{"formula": "gas-phase dissociative ionization e⁻ + BMe(NEt2) → BMe + NEt2⁺ (rearranged) + 2 e⁻", "xc": "PBE0-D3(BJ)//ωB97X-D3(BJ)", "remark": "not checked against measurements", "thermochemical threshold energy at 0 K [eV]": 9.45}
{"formula": "Pt2Mo-type VNi2", "sg": "Immm", "case": "axes a < b < c", "xc": "RPBE", "lattice constant a [Å]": 2.561, "lattice constant b [Å]": 3.585, "lattice constant c [Å]": 7.684, "experiment": "a = 2.559, b = 3.549, c = 7.641 Å (diffraction, on the paper's own axes)"}
{"formula": "cyclo[CH(CH3)CH2CH2CH2CH2](ads) on Rh(211)", "xc": "r2SCAN+rVV10//rev-vdW-DF2", "remark": "the same calculation in rev-vdW-DF2 missed its lab check; the slab's lower magnetic state isn't used", "adsorption energy (negative if bound) [eV]": -1.08, "formation energy (against CH4(g) and H2(g)) [eV]": 3.47}
{"formula": "the gas-phase reaction Sn(hmds)2 + NH3 → Sn(NH2)(hmds) + SiMe3(NHSiMe3)", "case": "hmds: bis(trimethylsilyl)amido", "xc": "PBE0-D3(BJ)", "magnitude of the transition state's imaginary frequency [cm-1]": 1295, "N-H distance in the transition state (breaking bond) [Å]": 1.304, "Sn-N distance in the transition state (breaking bond) [Å]": 2.411, "N-H distance in the transition state (forming bond) [Å]": 1.291, "Sn-N distance in the transition state (forming bond) [Å]": 2.222}
{"formula": "the reaction Mo(NH3)Br2* → MoBr2* + NH3* on Mo/N-terminated β-Mo2N(001)", "xc": "harmonic transition-state theory on RPBE//rev-vdW-DF2", "remark": "the program warned about an electronic state", "log10 of the backward rate constant in s⁻¹ (300 °C, per site at unit coverages)": 5.5}
{"formula": "beta-Si3N4", "case": "nitrogen vacancy next to carbon replacing nitrogen, charge 0, Cs symmetry", "xc": "PBEsol at r2SCAN's lattice", "bond length C-Si (the shortest at the defect) [Å]": 1.696}
{"formula": "low-density a-InGaZnO4 (ρ = 4.75 g/cm³)", "case": "O atom (neighbours Ga at 1.82 Å (which has 4 O), In at 2.05 Å (4 O), Zn at 2.17 Å (4 O); 3.08 Å from the defect) at an O vacancy holding one H (charge +1; as H on metal; the missing O was bonded to 2 In and 1 Ga; nearest metals Ga at 1.7 Å, In at 2.1 Å, Zn at 3.3 Å, In at 3.4 Å and In at 3.6 Å)", "xc": "DFT (r2SCAN)", "remark": "not checked against measurements; a learned potential made the glass; includes a lasting rearrangement of the glass; without the cell's charged background, about 0.2 eV higher per unit of positive charge; with the core hole its sign may differ", "initial-state O 1s binding-energy shift (relative to its element's mean in the defect-free film) [eV]": -0.10, "initial-state O 1s binding-energy shift (relative to the same atom without the defect) [eV]": 0.51}
{"formula": "the reaction Mo(CH3)F5* + H* → MoF5* + CH4* on Mo(110)", "xc": "harmonic transition-state theory on rev-vdW-DF2", "remark": "this method missed its lab check on barriers; only an estimate, as no saddle converged; a reactant or product has no intact minimum", "log10 of the backward rate constant in s⁻¹ (300 °C, per site at unit coverages)": -4.1}
{"formula": "gaseous ZrI3", "xc": "PBE0-D3(BJ)", "Zr-I distance (centre to ligand) [Å]": 2.686, "intrinsic atomic orbital charge on the central Zr [e]": 0.81, "Bader charge on the central Zr [e]": 1.65}
{"formula": "baddeleyite-type HfO2", "case": "silicon replacing hafnium, net spin 0 μB at charge 0 and 1 μB at charge -1, in a metastable form at charge 0", "xc": "hybrid DFT (HSE06)", "mass-weighted displacement ΔQ between the charge states (0/-1) [amu^½ Å]": 6.41, "largest displacement of an atom between the charge states (0/-1) [Å]": 0.71}
{"formula": "organosilicate glass (SiCOH) with one methyl group to three Si (modelled as Si30C10O55H30)", "case": "one triplet O2 molecule, at one cell's lowest site, centred 2.93 Å from the nearest atom of the undisturbed glass, closest contact O to H 2.85 Å, at rest", "xc": "r2SCAN+rVV10", "remark": "the glass is a bond-switching model; the search can miss sites where the gas takes an electron or reacts", "Bader charge of the molecule [e]": -0.02, "share of the free molecule's spin that stays on it": 0.99, "bond length in the molecule [Å]": 1.224, "largest displacement of an atom of the glass [Å]": 0.15, "strain energy of the glass [eV]": 0.00}
{"formula": "amorphous multicomponent oxide with In, Ga and Zn cations in a mole ratio of 1:3:2", "case": "O atom (bonded to 1 In and 2 Ga; 2.75 Å from the defect) at an O vacancy (charge +2; the missing O was bonded to 1 In and 3 Ga; nearest metals Ga at 2.2 Å, In at 2.3 Å, Ga at 2.5 Å, Ga at 2.6 Å and Ga at 3.0 Å)", "xc": "DFT (r2SCAN)", "remark": "such values missed their lab check; a learned potential made the glass", "quadrupole coupling C_Q of ¹⁷O [MHz]": 5.03, "field-gradient asymmetry η": 0.05}
{"formula": "SiF2 adsorbed on the fluorinated α-Al2O3(0001) surface with a bridging F density of 15.3 nm⁻²", "case": "coverage 0.73 per nm², intact", "xc": "RPBE-D3//r2SCAN+rVV10", "remark": "not checked against measurements", "adsorption energy (negative if bound) [eV]": -0.22}
{"formula": "interstitial H in a non-crystalline In-Ga-Zn mixed oxide (In:Ga:Zn = 2:1:3 by moles of metal)", "case": "162-atom sample no. 1, Fermi level at the conduction band minimum, against ½H2", "xc": "HSE06 (relaxed in HSE06)", "remark": "a learned potential made the glass; not checked against measurements", "formation energy at the most stable site (charge +1) [eV]": -1.36, "formation energy at the most stable site (charge -1, counting only the hydride at -1) [eV]": 0.70}
{"formula": "gas-phase dissociation Nb(NtBu)H3 → Nb(NtBu)H2 + H", "xc": "PBE0-D3(BJ)//ωB97X-D3(BJ)", "remark": "not checked against measurements", "bond dissociation energy at 0 K [eV]": 2.91}
{"formula": "wurtzite AlN", "case": "boron replacing nitrogen", "xc": "r2SCAN with HSE06 band edges", "zero phonon line (hole capture at charge -1) [eV]": 2.99, "relaxation energy (hole capture at charge -1) [eV]": 0.73, "mean phonon energy (hole capture at charge -1) [meV]": 73, "lower bound on the Huang Rhys factor (hole capture at charge -1)": 10.0, "classical barrier to nonradiative capture (hole capture at charge -1) [eV]": 1.74, "emission width at 300 K (hole capture at charge -1) [eV]": 0.58}
{"formula": "polar orthorhombic (Pca21) ZrO2 with Sb on 18.8% of the cation sites and compensating vacancies on 4.69% of the O sites", "case": "stress-free, one quasi-random Zr26Sb6O61 cell", "xc": "hybrid DFT (HSE06)", "remark": "not checked against measurements", "calculated band gap (counting any defect levels) [eV]": 3.47}
{"formula": "the aqueous cleavage of the Si-N bond of Si(NHSiH3)2(OH)-NHSiH3 (a cluster model of silicon nitride) by water (helped by ethylenediamine)", "case": "3 further explicit waters, etchant at 1 mol/L, associative path", "xc": "ωB97M-V/SMD//B3LYP-D4", "remark": "this method missed its lab check", "Gibbs energy of the product complex relative to the separated reactants (25 °C) [kJ/mol]": -6.6}
{"formula": "diamond cubic Si", "case": "substitutional carbon, charge 0, Td symmetry", "xc": "PBEsol at r2SCAN's lattice", "mean distance from C to 4 Si neighbours (for the defect's C, 64-site cell, one k-point) [Å]": 2.017}
{"formula": "Hf0.5Zr0.5O2:Sc (6.25 cat%) in the monoclinic P21/c phase with compensating V_O on 1.56% of sites", "case": "clamped to the polar phase's (111) plane at +2% biaxial strain, in its own lowest orientation, one quasi-random Hf15Zr15Sc2O63 cell", "xc": "HSE06 on r2SCAN+rVV10 geometries", "remark": "not checked against measurements", "energy relative to the polar Pca21 film [meV per formula unit]": -5.8}
{"formula": "splitting of a free NbCl3 molecule into neutral NbCl2 and Cl fragments", "xc": "B2GP-PLYP-D3(BJ)//ωB97X-D3(BJ)", "remark": "not checked against measurements", "bond dissociation energy at 0 K [eV]": 4.31}
{"formula": "bcc Nb", "case": "substitutional tin", "xc": "DFT (r2SCAN)", "remark": "the same calculation in PBEsol missed its lab check", "isotropic principal value of the elastic dipole (positive if it expands the crystal) [eV]": 3.2}
{"formula": "reaction Ti(N(CH3)2)2(Cp)* → Ti(N(CH3)2)2* + (Cp)* on Si-terminated C49-TiSi2(021) (axes a < c < b)", "xc": "harmonic transition-state theory on RPBE//rev-vdW-DF2", "remark": "only an estimate, as no saddle converged", "log10 of the forward rate constant in s⁻¹ (200 °C)": 1.5, "log10 of the forward rate constant in s⁻¹ (300 °C)": 3.5, "log10 of the forward rate constant in s⁻¹ (400 °C)": 5.0, "log10 of the backward rate constant in s⁻¹ (300 °C, per site at unit coverages)": 1.3}
{"formula": "4H-SiC", "sg": "P63mc", "case": "O on C's site next to a vacancy of C, 4H polytype, charge -1, spin 1/2, on the hexagonal site of C and the quasi-cubic site of C, about Cs symmetry, nucleus: C with 4 Si at 1.88 to 1.97 Å, 4.01 Å from the atom with the most spin, mean of 2 alike", "xc": "r2SCAN on HSE06 geometries", "net spin on the atom (in its Voronoi cell) [electrons]": 0.037}